First-principles data

Experimentally, Mg0.2Zn0.8O (wurtzite, P63mc) has a band gap of 3.58 eV (film, 300 K, UV-Vis transmittance and reflectance). Calculations on a neutral O vacancy (site 3 of 5) in MgZn4O5 (space group R3m) (30-atom cell) with HSE06@PBE yield a theoretical largest gap near EF of 2.196 eV and a theoretical occupied-unoccupied gap of 2.196 eV.